First-principles data

gadolinium yttrium rhodium carbide Gd₂Y₆Rh₅C₁₂ in C2/m, #12 | PBE+U | total magnetic moment per atom: 0.0 μB per atom
LiCoGe2O6 in C2/c | PBE+U | total magnetic moment per atom: 0.0 μB per atom
barium mercury iron arsenide BaHgFeAs₂ in F222, #22 | RPBE | total magnetic moment per atom: 0.0 μB per atom
MnPdGe in P-62m, on the lattice of TiPdGe | DFT-PBEsol | total magnetic moment per atom: 1.1 μB per atom; vs experimental value: unstrained MnPdGe (P-62m): net moment 1.17 μB/atom (at 6 K)